Calculated properties

According to HSE06+D3, FeO4 (C2/c) (at 1.5 GPa) (remark: doubtful: two programs disagree under rev-vdW-DF2) has a calculated smallest direct gap of 1.895 eV.
According to GGA-PBEsol, ScSnH$_{5}$ (Immm) has a formation energy of 0.10 eV per atom.
According to HSE, Cd4MnS4Se (I-4) (spins alternating (001) planes) has a net magnetic moment of 0.00 μB per atom.
According to GGA-PBEsol, Sr2Zn7Al (P-4m2) has a density of states within about 0.2 eV of the Fermi level of 0.491 states/eV per atom.
At the TASK level, Nb$_{7}$Ni (R$\bar{3}$m) (+1% [11$\bar{2}$0] uniaxial strain) shows a density of states within about 0.4 eV of the Fermi level of 0.878 states/eV per atom.
At the MACE-MPA-0 (machine-learned potential) level, Cd4S2SeTe (P3m1) (remark: without LO-TO splitting) shows a highest zone-center phonon frequency of 261 cm⁻¹.
According to GGA-PBEsol, YHfNi$_{2}$ (P4/mmm) has a formation energy of -0.42 eV per atom.
At the HISS level, NaHSe (P2$_{1}$/m) (+1.5% shear deformation between [001] and [010]) shows a calculated smallest direct gap of 4.009 eV, a hole mass (harmonic mean over directions) of 0.723 m_e, an energy relative to the unstrained cell of 0.083 meV/atom and a shear stress of 0.092 GPa.
According to r2SCAN+D3(BJ), C4H6N10 (P21/c) has a calculated band gap of 1.63 eV.
According to DFT-LDA, CaZnBiSb (I4/mmm) has a volume of 24.7 Å³ per atom.
At the r2SCAN+rVV10 level, Mn$_{3}$Sn (Fm$\bar{3}$m) (remark: not the ground state) shows a volume of 16.0 Å³ per atom. Experimentally, Mn3Sn (P63/mmc) has a volume of 15.77 Å³/atom (diffraction).
According to SevenNet-l3i5 (machine-learned potential), Mn$_{3}$Pt (Pm$\bar{3}$n) has a formation energy of -0.14 eV per atom.